formula & symmetry & case & lab value & functional & remark & result \\
\hline
Bi1 Ir1 O4 & No. 15 & - & - & r2SCAN meta-GGA & - & ΔHf -1.04 eV per atom \\
Pb2 V1 & No. 180 & - & - & DFT-LDA & not the ground state & near-Fermi-level density of states (DOS, window half-width ≈ 0.2 eV) 1.431 states/eV per atom; spin polarization near the Fermi level 41.51 %; maximum local spin moment 3.078 μ_B \\
Pt3 Re1 & No. 194 & - & - & SevenNet-0 (machine-learned potential) & - & lowest optical-branch frequency at the BZ center (negative for an imaginary mode) -38.73 cm^-1 \\
moganite (silica) & - & -3% uniaxial deformation along [100] & unstrained SiO2 (P42/mnm): optical gap 8.75 eV (single crystal, 290 K, optical absorption threshold) & DD-r²SCANH & - & theoretical lowest direct bandgap 10.58 eV \\
Al2 B1 Cu4 In1 S8 & No. 5 & (001)-plane biaxial strain: +0.5% & - & HSE06 hybrid DFT & - & theoretical bandgap energy 2.66 eV \\
As2 B1 Ga3 P1 Sb1 & No. 1 & - & - & PET-OMAD-S (machine-learned potential) & - & ΔHf -0.13 eV per atom \\
Au3 Ni4 & No. 12 & non-spin-polarized & - & r2SCAN meta-GGA & - & unit cell dimension a 8.135 Å; unit cell dimension b 3.888 Å; length of lattice vector c 6.099 Å; ρ 14.51 g/cc; ⟨dNN⟩ 2.540 Å \\
SeO2 & P212121 & +2.4% shear strain between [100] and [001] & - & B1WC & - & theoretical bandgap energy 4.69 eV \\
C7H5P & No. 7 & - & - & HSE06+D3 & - & theoretical bandgap energy 3.80 eV \\
LiTcO4 & Cmcm & on the lattice of LiMnO4 & - & r2SCAN meta-GGA & - & median of the energy distribution of optical transitions 6.707 eV \\
Ba4 Bi2 S1 & No. 139 & - & - & vdW-DF-cx & - & ΔHf -1.35 eV per atom \\
pyrochlore yttrium zirconate & - & +3.6% uniaxial deformation along [001] & - & HSE06 hybrid DFT & - & ρ 5.364 g/cc; ⟨dNN⟩ 2.138 Å; shortest Y–X distance (X in the first shell) 2.282 Å; largest Y–ligand distance in the first coordination shell 2.526 Å; strain averaged over the two transverse directions -0.826 % \\
C18H12N2O2 & No. 5 & under 4 GPa pressure & - & rVV10 & without LO-TO splitting & ω_max(Γ) 3203 cm^-1 \\
Br2 Cl4 Cs1 K1 Mn1 & No. 119 & - & - & r2SCAN meta-GGA & - & total magnetic moment per atom 0.33 μ_B/atom \\
C7 Ge2 Sn3 & No. 156 & - & - & DFT-LDA & doubtful: it includes the strain energy of another functional's geometry & ΔHf 1.02 eV per atom \\
CaZn2O3 & I-4m2 & - & - & DFT (PBEsol) & - & average volume per atom 13.4 Å³/atom \\